DFT results

When SrZrSeO6 (P312) is calculated with HSE12s, the computed smallest direct gap is 4.195 eV.
We ran HSE06+D3 on 2H-SnS2 (P-3m1) (-0.8% biaxial strain in the (10-10) plane) and found that its computed smallest direct gap is 2.834 eV, its energy relative to the unstrained cell is 0.836 meV/atom and its mean in-plane stress, positive in tension is -0.642 GPa. In the lab, unstrained SnS2 (CdI2 type (C6), P-3m1) shows a smallest direct gap of 2.88 eV (direct transition, optical absorption).
We ran r2SCAN-L on cubic CsO4Cl (F-43m) and found that its computed smallest direct gap is 5.753 eV.
When indium aluminum nitride (InAlN2) (P3m1, No. 156) (+1% biaxial strain in the (11-20) plane, other dimensions held) is calculated with PBEsol+D3(BJ), the computed smallest direct gap is 0.925 eV. When Al0.5In0.5N (alloy, wurtzite, P63mc) is measured, the optical gap is 2.56 eV (film, sputtered on sapphire, degenerate n-type 10^20-10^21 cm-3, Burstein-Moss shifted).
We ran r2SCAN on cesium oxide (CsO) (Cmce, No. 64) (+1.5% uniaxial strain along [010]) and found that its computed smallest direct gap is 2.255 eV.
We ran HSE06 on Sr3BeN2O (P4/mmm, No. 123) and found that its computed smallest direct gap is 2.031 eV.
When Be3ZnS3Se (P3m1, No. 156) is calculated with M06-SX, the computed smallest direct gap is 4.817 eV.
When rubidium lanthanum gold bromide (RbLaAu2Br6) (R3, No. 146) (on the lattice of RbLaIn2Br6) is calculated with HSE06, the computed smallest direct gap is 3.047 eV.
We ran DD-RSH-CAM on BaTiP2S8 (P-3, No. 147) (+4.5% biaxial strain in the (0001) plane, other dimensions held) and found that its computed smallest direct gap is 1.972 eV.
We ran HSE06+D3(BJ) on Se4O9 (R-3, No. 148) and found that its computed smallest direct gap is 3.313 eV.
We ran HSE06 on tantalum ruthenium arsenide (TaRuAs) (F-43m, No. 216) and found that its computed smallest direct gap is 1.760 eV.
When Be2GePbP4 (I-4) is calculated with LAK, the computed smallest direct gap is 1.106 eV.
When CaAl2Si2-type BaCd2As2 (P-3m1) (at 2 GPa) is calculated with mBEEF, the computed smallest direct gap is 0.824 eV. Experimentally, BaCd2As2 (P-3m1) at ambient pressure has a band gap of 0.73 eV (powder, photoluminescence).
When C40 CrSi2 (at 15 GPa) is calculated with GW (G0W0 from r2SCAN), the computed smallest direct gap is 0.902 eV. Experimentally, CrSi2 (P6222) at ambient pressure has a smallest direct gap of 0.67 eV (optical absorption).
When Ba2CaZn3O3S3 (R3, No. 146) (-4.5% biaxial strain in the (0001) plane) is calculated with HSE06, the computed smallest direct gap is 3.992 eV.
When bct Si (I4/mmm, No. 139) (+1.5% uniaxial strain along [001]) is calculated with GLLB-SC, the computed smallest direct gap is 0.470 eV. Experimentally, unstrained Si (Fd-3m) has a smallest direct gap of 3.48 eV.
We ran HSE06 on lead mercury zinc telluride (Pb2Hg2Zn3Te7) (R3m, No. 160) and found that its computed smallest direct gap is 1.442 eV.
We ran HSE06 on Si2GeSn (R3m, No. 160) (+2.4% biaxial strain in the (0001) plane) and found that its computed smallest direct gap is 0.301 eV.
When Na2AgPO4 (I-42m, No. 121) is calculated with HSE06, the computed smallest direct gap is 4.437 eV.
We ran WC on TlPO4 (I-4, No. 82) and found that its computed smallest direct gap is 2.628 eV.
We ran SCAN+rVV10 on CaMg2NP (P4/mmm, No. 123) and found that its computed smallest direct gap is 0.595 eV.
We ran r2SCAN on scandium indium nitride (ScInN2) (Pmn2_1, No. 31) and found that its computed smallest direct gap is 1.932 eV.
When KNCO (R3m) is calculated with LDA, the computed smallest direct gap is 4.586 eV.
When YBiO2F2 (P-4m2, No. 115) is calculated with HSE06, the computed smallest direct gap is 4.428 eV and the median energy of the optical transitions is 8.462 eV.